Computed values

Crystal	Space group	lab value	Method	Remark	Formation energy from the elements [eV/atom]
TiNiAs	P6_3/mmc, #194	-	AM05	-	-0.70
La2SrIn	P4/mmm, #123	-	mBEEF	doubtful: it relaxed to a cell whose proportions differ from the given one's by over 8%	-0.22
SrZrCu2Zn2	P-3m1, #164	-	HSE06	-	-0.18
ErCoAg	Imma, #74	-	PET-OMat-S (machine-learned potential)	-	-0.08
NbWSi2C4	P3m1	-	PET-OMAD-S (machine-learned potential)	-	0.13
Al4As3Bi	Amm2	-	PET-OMAD-S (machine-learned potential)	-	-0.25
SrPdF6	R-3m, #166	-	rev-vdW-DF2	-	-2.39
HfGe3Zr4N2	Fmmm, #69	-	MACE-MPA-0 (machine-learned potential)	doubtful: it relaxed to a cell whose proportions differ from the given one's by over 8%	-0.41
CuZr2N	R3m, #160	-	HSE06	doubtful: it includes the strain energy of another functional's geometry	-0.85
Ca2Pd3Si	R-3m, #166	-	PET-OMat-S (machine-learned potential)	-	-0.80
TiPdSi	P-6m2, #187	-	PBEsol	-	-0.82
L12 Ni3Pd	-	-	RPA@PBEsol	doubtful: it includes the strain energy of another functional's geometry	-0.01
HfZrCuZn	P4mm, #99	-	SCAN+rVV10	doubtful: it includes the strain energy of another functional's geometry	-0.23
TaRu3	P6_3/mmc, #194	-	MACE-MPA-0 (machine-learned potential)	-	-0.20
ordered In0.8Ga0.2P0.6Sb0.4	Imm2, #44	-	r2SCAN+SOC	doubtful: it includes the strain energy of another functional's geometry	-0.28
Li2SiSSe2	Imm2, #44	-	TPSS	doubtful: it includes the strain energy of another functional's geometry	-0.93
In3Ga2N4As	R3m, #160	-	r2SCAN	-	-0.15
ordered Ge0.75Si0.25	P-3m1, #164	-	r2SCAN	-	0.02
CaY3	P4/mmm	-	HSE06	doubtful: it includes the strain energy of another functional's geometry	0.09
Hf5Co	P4/mmm	-	AM05	-	-0.10
MgY2ScP	P4/mmm, #123	-	SCAN+rVV10	-	-0.62
La2GaZn2Ge	P-6m2, #187	-	PBEsol	-	-0.59
RbVBr3	P6_3/mmc, #194	-	LDA	not the ground state; doubtful: it includes the strain energy of another functional's geometry	-1.50
zinc blende SrO	F-43m, #216	SrO (Fm-3m): formation enthalpy -592 kJ/mol (298 K, Kubaschewski thermochemical tables)	PBEsol	-	-2.65